We ran PET-OMat-S (machine-learned potential) on AlB2-type YB2 [P6/mmm] (remark: without LO-TO splitting) and found that its highest optical phonon frequency at Γ is 609 cm^-1.
We ran PBE on Sc2S3 [C2/m] (+1% uniaxial strain along [010]) and found that its calculated Eg is 0.97 eV. In the lab, unstrained Sc2S3 (Fddd) shows a band gap of 2.78 eV.
When ordered Ge0.875Si0.125 [P3m1] is calculated with LDA (remark: doubtful: it includes the strain energy of another functional's geometry), the formation energy is 0.02 eV atom⁻¹.
We ran MACE-MPA-0 (machine-learned potential) on BaCl2 [Pnma] (-1.5% biaxial strain in the (100) plane) and found that its volume is 30.4 Å3/atom. As measured, unstrained BaCl2 (Pnma) has a volume of 29.24 Å³/atom (diffraction).